- Na2TiCrS4 (P2/m): PBEsol (remark: doubtful: a reported test of magnetic order or of stability may not show what is said of it) net moment 0.26 μB per atom
- Ni2B (I4/mcm), +2% (001) biaxial strain: PET-MAD-S 1.6 (machine-learned potential) volume 8.7 Å³ per atom [measured: unstrained Ni2B (I4/mcm): volume 8.82 Å³/atom (diffraction)]
- RbCdTlCl6 (P312): MS-PBEl volume 34.7 Å³ per atom
- Fe2CoIr6 (P-31m): optB86b-vdW net moment 0.72 μB per atom
- half-Heusler TiPdSn (F-43m): r2SCAN energy of formation -0.64 eV per atom
- LuAlBr6 (C2): rVV10 energy of formation -1.72 eV per atom
- Cu2ZrBi2 (P-3m1): PET-OMAD-S (machine-learned potential) lowest optical phonon at the zone centre (negative if imaginary) 57.90 cm⁻¹
- Y2ZrIr3 (P-3m1): PBEsol volume 18.8 Å³ per atom